DFT results

ScMnAsO (P4/nmm) was studied in PBEsol, where its average volume per atom equals 13.7 Å³/atom.
Within r2SCAN, Cl6 Li1 Rb1 Sn1 (#149) (at p = 3 GPa) is found to have an average volume per atom of 26.0 Å³/atom.
Ba2CaSbBr2Cl (P4/mmm) was studied in r²SCAN+SOC, where its average volume per atom equals 40.3 Å³/atom.
Within BEEF-vdW, Al1 Co3 Ga2 (#123) is found to have an average volume per atom of 11.9 Å³/atom.
Al3 Cu1 Ni2 (#65) (at p = 5 GPa) was studied in PET-OMat-S (machine-learned potential), where its average volume per atom equals 12.0 Å³/atom.
Bi1 Ga1 S1 Se3 (#1) was studied in PBEsol, where its average volume per atom equals 29.7 Å³/atom.
O4 Sb1 Y1 (#141) was studied in r2SCAN, where its average volume per atom equals 14.7 Å³/atom.
Within PBEsol, Ga2 Se4 Zn1 (#111) is found to have an average volume per atom of 23.5 Å³/atom.
Within EAM (force field), Al3 Cu1 Pd2 (#164) is found to have an average volume per atom of 15.5 Å³/atom.
Within PET-OMat-S (machine-learned potential), tetragonal SiS2 (I-42d) (+1.5% uniaxial strain along [110]) is found to have an average volume per atom of 23.5 Å³/atom. Experimentally, unstrained SiS2 (I-42d) has a volume of 21.34 Å³/atom (diffraction).
beta-Ge₃N₄ (#176) (at p = 15 GPa) was studied in optB88-vdW, where its average volume per atom equals 11.8 Å³/atom.
Within r2SCAN, Ge6 Hf1 Ta1 Ti1 (#3) (at p = 4.5 GPa) is found to have an average volume per atom of 15.9 Å³/atom.
Within r²SCAN-L, Cu4 Hf1 Pd1 (#216) is found to have an average volume per atom of 13.5 Å³/atom.
Within rev-vdW-DF2, Nb1 Ru6 Si4 W1 (#139) (at p = 2 GPa) is found to have an average volume per atom of 13.4 Å³/atom.
Within PET-MAD-S 1.6 (machine-learned potential), ordered K₂Se₀.₅S₂.₅ (#8) is found to have an average volume per atom of 27.7 Å³/atom.
Within HSE06, NiPt2Au9 (C2/m) (+1.5% biaxial strain in the (001) plane) is found to have an average volume per atom of 16.8 Å³/atom.
Within SevenNet-l3i5 (machine-learned potential), Au3 Pt1 (#12) (-2.4% (001) biaxial strain) is found to have an average volume per atom of 17.2 Å³/atom.
Within HSE06, Co1 Pt8 (#139) (+1.5% (001) biaxial strain) is found to have an average volume per atom of 15.1 Å³/atom.
Within r²SCAN+SOC, Zr6AuAg (Pm-3) is found to have an average volume per atom of 21.1 Å³/atom.
Within PBEsol, Cu3 La2 Pd1 (#25) is found to have an average volume per atom of 20.3 Å³/atom.
Bi2 Cd1 Rb2 Zn1 (#187) was studied in LAK, where its average volume per atom equals 40.8 Å³/atom.
Within HISS, Mn1 O6 Pd1 Pt2 (#65) (remark: not the ground state) is found to have an average volume per atom of 11.1 Å³/atom.
Within BEEF-vdW, InGa2P2As (I-4m2) is found to have an average volume per atom of 23.9 Å³/atom.
SnGe7Si4 (P3m1) was studied in HSE06, where its average volume per atom equals 22.8 Å³/atom.